formula	symmetry	case	theory	result	observed
hafnium diselenide	No. 164	P(Se), biaxial ε_∥ = -1% on (0001), 25% P	PBE+D3(BJ)	unit cell dimension a 3.678 Å; unit cell dimension c 5.847 Å; average nearest-neighbor distance at the 3-coordinate dopant site 2.580 Å; relative variation of the volume per atom -3.970 %	-
AuAgTe4	No. 13	-	DFT-PBEsol	unit cell dimension a 8.828 Å; b-axis lattice constant 4.369 Å; unit cell dimension c 10.12 Å	b = 4.478 Å (X-ray structure refinement, on the paper's own axes)